Simulation summary

HSEsol predicts that orthorhombic B₂Os (Pmmn, orthorhombic) (under biaxial strain of +1% in the (001) plane) has a calculated bandgap energy of 0.00 eV. Experiment gives unstrained B2Os (orthorhombic, Pmmn) a band gap of 0 eV (metallic, no gap).
hybrid DFT (HSE06) predicts that trigonal Se₂TeZn₃ (P3m1, trigonal) has a calculated bandgap energy of 1.47 eV.